{"compound": "ordered Ge0.5Si2.5N4", "space_group": "I-4", "method": "HSE06@PBE", "theoretical width of the largest electronic gap close to EF [eV]": 5.176, "theoretical energy gap between occupied and unoccupied states [eV]": 5.176}
{"compound": "ordered Zr0.75Ti0.25O2", "space_group": "I-42m", "system": "point defect V_O^{0} (3-fold site), 24-atom host supercell", "method": "PBE0", "theoretical width of the largest electronic gap close to EF [eV]": 3.065, "theoretical energy gap between occupied and unoccupied states [eV]": 2.299}
{"compound": "Ca4GeN4", "space_group": "P2_1/c", "system": "point defect Al_Ge, site fraction 1/4", "method": "DFT-HSE06", "theoretical width of the largest electronic gap close to EF [eV]": 1.698, "theoretical energy gap between occupied and unoccupied states [eV]": 0.438, "net spin magnetization integrated over the cell [μ_B]": 1, "largest single-site spin moment (m_max) [μ_B]": 0.310}
{"compound": "diamond (carbon)", "system": "point defect N_C, with 1.85% nitrogen", "experiment": "undoped C (diamond, Fd-3m): band gap = 5.5 eV (300 K)", "method": "DFT-PBEsol", "theoretical width of the largest electronic gap close to EF [eV]": 3.108, "theoretical energy gap between occupied and unoccupied states [eV]": 0.000}
{"compound": "ordered Cd0.5Zn0.5S", "space_group": "P3m1", "method": "DFT (LDA)", "theoretical width of the largest electronic gap close to EF [eV]": 1.067, "theoretical energy gap between occupied and unoccupied states [eV]": 1.067}
{"compound": "cubic barium zirconate", "system": "vanadium-for-Zr substitution, site fraction 1/8", "experiment": "undoped BaZrO3 (Pm-3m): band gap = 5.02 eV (powder, diffuse reflectance)", "method": "DFT-HSE06", "remark": "doubtful", "theoretical width of the largest electronic gap close to EF [eV]": 2.910}
{"compound": "ordered Ga1.5Al0.5O3", "space_group": "R3", "experiment": "Ga1.5Al0.5O3 (alloy, monoclinic beta, C2/m): band gap = 5.15 eV (film, XPS energy loss onset)", "method": "HSE06@PBE", "theoretical width of the largest electronic gap close to EF [eV]": 4.660, "theoretical energy gap between occupied and unoccupied states [eV]": 4.660}
{"compound": "Ga2AlAs3", "space_group": "P2", "method": "HSE06@PBE", "theoretical width of the largest electronic gap close to EF [eV]": 1.293, "theoretical energy gap between occupied and unoccupied states [eV]": 1.293}
{"compound": "GaAlO3", "space_group": "R32", "experiment": "GaAlO3 (alloy, R-3c): band gap = 6.45 eV (film, XPS energy-loss onset)", "method": "DFT-HSE06", "theoretical width of the largest electronic gap close to EF [eV]": 5.931, "theoretical energy gap between occupied and unoccupied states [eV]": 5.931}
{"compound": "rocksalt strontium telluride", "space_group": "Fm-3m", "system": "point defect V_Sr^{0}, 32-atom host supercell", "experiment": "undoped SrTe (Fm-3m): smallest direct gap = 3.6 eV (optical spectroscopy)", "method": "PBEsol+D3(BJ)", "theoretical width of the largest electronic gap close to EF [eV]": 2.202, "theoretical energy gap between occupied and unoccupied states [eV]": 0.000}
{"compound": "anatase-type tin dioxide", "space_group": "I4_1/amd", "system": "point defect N_O, site fraction 1/20", "experiment": "undoped SnO2 (P42/mnm): band gap = 3.54 eV", "method": "DFT-HSE06", "theoretical width of the largest electronic gap close to EF [eV]": 2.959, "theoretical energy gap between occupied and unoccupied states [eV]": 2.959, "net spin magnetization integrated over the cell [μ_B]": 1, "largest single-site spin moment (m_max) [μ_B]": 0.735}
{"compound": "AlPSe4", "space_group": "C2", "system": "neutral Al vacancy, 36-atom cell", "method": "rev-vdW-DF2", "theoretical width of the largest electronic gap close to EF [eV]": 0.962, "theoretical energy gap between occupied and unoccupied states [eV]": 0.059}